First-principles data

hybrid DFT (HSE06) gives LaNi2As2 (I4/mmm) (+0.75% biaxial strain in the (001) plane) a lowest optical phonon at the zone centre (negative if imaginary) of 35.47 cm⁻¹. SevenNet-0 (machine-learned potential) gives Ga2Al3PBi4 (R3m, rhombohedral) a shear modulus (Hill average) of 13.41 GPa, a Young's modulus (Hill average) of 36.29 GPa, an elastic constant C11 of 57.01 GPa, an elastic constant C12 of 30.98 GPa, an elastic constant C13 of 31.52 GPa and an elastic constant C33 of 69.40 GPa. As measured, Ge0.875Sn0.125 (alloy, diamond cubic, biaxially strained, Fd-3m) has a highest zone-centre phonon of 291.1 cm⁻¹ (film, 300 K, Raman spectroscopy). DFT (PBEsol) predicts that SnGe7 (P-4m2) (remark: without LO-TO splitting) has a top optical phonon of 269 cm-1. hybrid DFT (HSE06) predicts that CsLaO2 (P63/mmc, hexagonal) has a volume of 21.1 Å³/atom. PET-OMat-S (machine-learned potential) predicts that Ge5C (P21, monoclinic) has a volume of 18.1 Å³/atom. DFT (PBEsol) predicts that Ti6Rh2MnCo3 (I4mm, tetragonal) has a net moment of 0.15 μB/atom. WC predicts that Cs2Rb2Li2BiSb (Pm) (remark: doubtful: it includes the strain energy of another functional's geometry) has an energy of formation of -0.46 eV/atom. DFT (LDA) predicts that MgCdSTe (R3m, rhombohedral) has a volume of 27.4 Å³/atom. DFT (PBEsol) predicts that Ta2O5 (Cmmm, orthorhombic) (at 1.5 GPa) (remark: without LO-TO splitting) has a top optical phonon of 866 cm-1. PET-OMAD-S (machine-learned potential) gives SnCuP (P-62m, hexagonal) a bulk modulus of 90 GPa. As measured, unstrained IrO2 (P42/mnm) has a density of 11.7 g/cm³. As measured, unstrained IrO2 (rutile, P42/mnm) has a = 4.499, c = 3.146 Å. DFT (r2SCAN) predicts that IrO2 (P42/mnm, tetragonal) (uniaxial strain ε = +1% along [100]) has a lattice constant c of 3.160 Å, a density of 11.68 g/cm³, a mean distance to the nearest neighbour of 1.960 Å, a shortest distance from Ir to its first shell of neighbours of 1.960 Å, a longest distance from Ir to its first shell of neighbours of 1.994 Å and a mean transverse strain of -0.429 %. DFT (LDA) predicts that N3SO2F (Cc) (at 1 GPa) has a volume of 12.3 Å³/atom. B3PW91 predicts that ScGaAl2N4 (Cmmm, orthorhombic) (+2% biaxial strain parallel to (100)) has a theoretical band gap of 3.80 eV. DFT (r2SCAN) gives PdCl3F (Cm, monoclinic) a density of 3.788 g/cm³, a mean distance to the nearest neighbour of 2.171 Å, a lattice constant a of 9.856 Å, a lattice constant b of 7.825 Å, a lattice constant c of 7.188 Å and a β of the conventional cell of 132.9 °. HSE03 gives Fe3GaSi2 (P6/mmm, hexagonal) (+0.8% biaxial strain parallel to (0001)) a theoretical band gap of 0.00 eV. DFT (PBEsol) gives Pt3Al (Pm-3m, cubic) a lowest optical phonon at the zone centre (negative if imaginary) of 103.4 cm⁻¹.